Computed values

formula & space group & measured & functional & average volume per atom [Å³/atom] \\
\hline
VRh & Cmmm & VRh (P4/mmm): volume 13.58 Å³/atom (diffraction) & AM05 & 13 \\